Calculated properties

Calculations on the (010) facet of ordered PbS0.8Te0.2 in C2/m (8.6 Å film) with HSE yield a calculated band gap of 1.9 eV.

With PBEsol+D3, we obtain for GaAlO3 in R32 a calculated band gap of 4.1 eV. In experiments on GaAlO3 (alloy, R-3c), the band gap is 6.45 eV (film, XPS energy-loss onset).

With GGA-PBEsol, we obtain for fergusonite yttrium orthoniobate a volume of 12 Å³/atom. As measured, YNbO4 (C2/c) has a volume of 12.22 Å³/atom (diffraction).

Calculations on a neutral O interstitial in Li2Si2O5 in Ccc2 (36-atom cell, from the pure elements) with GGA-PBEsol yield a formation energy of 1.5 eV.